DFT (LDA) predicts that In(Si) (next to 4 Ir and 1 Si) in Ir3 La2 Rh1 Si4 [C222, orthorhombic] (1 in every 12 substituted) (remark: doubtful: it includes the strain energy of another functional's geometry) has a ΔE_sub of 1.93 eV.
hybrid DFT (HSE06) predicts that orthorhombic cadmium orthostannate has a cell length a of 5.568 Å, a cell parameter along the b axis of 9.969 Å, a c lattice constant of 3.194 Å, a mass density of 7.633 g/cc, a mean distance to the closest neighbouring atom of 2.122 Å and a minimum atomic pair distance r_min of 2.047 Å. In experiments on Cd2SnO4 (Pbam), a = 5.546, b = 9.888, c = 3.193 Å (diffraction, on the paper's own axes).
sX-LDA predicts that Bi1 Cs1 S1 Te1 [R3m, rhombohedral] has a calculated bandgap energy of 1.53 eV.
r2SCAN+rVV10 gives V(Ni)× (next to 2 Ir, 2 Ni and 6 Si) in Ir3 Ni5 Si8 [Cm, monoclinic] (32-atom simulation cell) an average DOS within approximately ±0.4 eV of the Fermi level of 0.235 states/eV per atom.
rVV10 predicts that an atomically thin sheet of hafnium tungstate [P3̄m1, trigonal] (N = 3 layers) has an energy of cleavage of 0.57 J/m2.
BLYP predicts that PdCu4Au2 [P-4m2] (remark: doubtful: it includes the strain energy of another functional's geometry) has an E_mix (ref. PdAu₆ and PdCu₆, both P4/mmm) of -35.41 meV/atom.
PET-MAD-S 1.6 (machine-learned potential) predicts that Fr2 Se1 [Fm3̄m, cubic] has a longitudinal wave velocity of the polycrystalline aggregate of 1.712 km/s, a transverse acoustic velocity v_T in polycrystalline form of 0.910 km/s and a θ_D from the mean sound velocity of 82.02 K.
DFT (r2SCAN) gives Bi(Si) in A15 Nb₃Si (Bi doping level: 12.5%) an average DOS within approximately ±0.4 eV of the Fermi level of 0.979 states/eV per atom.
hybrid DFT (HSE06) predicts that Pb(Al) in Al1 Ga2 Sb3 [P31m, trigonal] (1 in every 6 substituted) (remark: doubtful) has a ΔE_sub of 1.60 eV.
DFT (r2SCAN) gives the (100) surface of WMoIrAg [Pmma] (8.9 Å film) a WF of 4.89 eV.
DFT (r2SCAN) predicts that a neutral Xe interstitial in BaCo2Ga9 [P6/mmm] (24-atom cell, from the pure elements) has an E_f of 8.43 eV.
SOGGA gives As2 In5 N2 Sb1(010) surface [Cm, monoclinic] (film 8.0 angstroms in thickness) an electron affinity of 4.15 eV.
PET-OMAD-S (machine-learned potential) predicts that Ag2 Mg1 Si1 Te4 [I4̄2m, tetragonal] has a C44 of 19.00 GPa, a ν_H of 0.337, a longitudinal wave velocity of the polycrystalline aggregate of 3.507 km/s, a transverse acoustic velocity v_T in polycrystalline form of 1.739 km/s and a θ_D from the mean sound velocity of 185.8 K.
DFT (PBEsol) predicts that Al5 Ga1 Sr1 [P4mm, tetragonal] (remark: doubtful: the cell and its end members may not have kept one structure) has an E_mix (ref. SrGa₆ and SrAl₆, both P4/mmm) of -21.55 meV/atom.
DFT (PBEsol) predicts that Ni(Ge) in orthorhombic calcium metagermanate perovskite (1 in every 8 substituted) (remark: doubtful) has a calculated widest DOS gap near the Fermi level E_F of 1.284 eV.
MS1 gives Ge1 Nb1 Pd1 [Pnma, orthorhombic] an average DOS within approximately ±0.4 eV of the Fermi level of 0.549 states/eV per atom.
r2SCAN+SOC predicts that V(Ta)× (8-fold site) in N1 Si3 Ta5 [P6₃/mcm, hexagonal] (36-atom cell, chemical potentials of the pure elements) (remark: doubtful: it includes the strain energy of another functional's geometry) has an E_f of 1.40 eV.
DFT (r2SCAN) gives Ge2 Ni1 Pt1(010) surface [P2₁/m, monoclinic] (film 5.4 angstroms in thickness) a surface energy per unit area of 1.41 J/m2.
DFT (r2SCAN) gives a neutral In-on-Ga antisite (site 1 of 6) in InGa6As6Sb [Cm] (42-atom cell, from the pure elements) an E_f of 0.51 eV.
r2SCAN+D3(BJ) predicts that As4 Ca5 P4(010) surface [C2/m, monoclinic] (film 12.1 angstroms in thickness) has an electron affinity of 2.31 eV.
hybrid DFT (HSE06) gives As(Ga)× (site 1 of 4) in As8 Ga9 N1 [P31m, trigonal] (36-atom simulation cell) a calculated widest DOS gap near the Fermi level E_F of 0.763 eV and a calculated gap between the highest occupied and lowest unoccupied levels of 0.763 eV.
OFR2 predicts that In1 Sn2 [I4/mmm, tetragonal] has an average volume per atom of 26.2 Å^3/atom.
Hartree-Fock gives CaMgC3 [Pmn21] (remark: doubtful: the cell and its end members may not have kept one structure) an E_mix (ref. Mg₂C₃ and Ca₂C₃, both Pnnm) of 46.79 meV/atom.
DFT (PBEsol) gives Nb2BAs [P63/mmc] an average DOS within approximately ±0.2 eV of the Fermi level of 0.307 states/eV per atom, a modulus of rigidity (Hill average) of 130.6 GPa, an aggregate Young's modulus Y (VRH) of 323.1 GPa, a C11 of 320.9 GPa, a C12 of 124.3 GPa and a C13 of 148.2 GPa.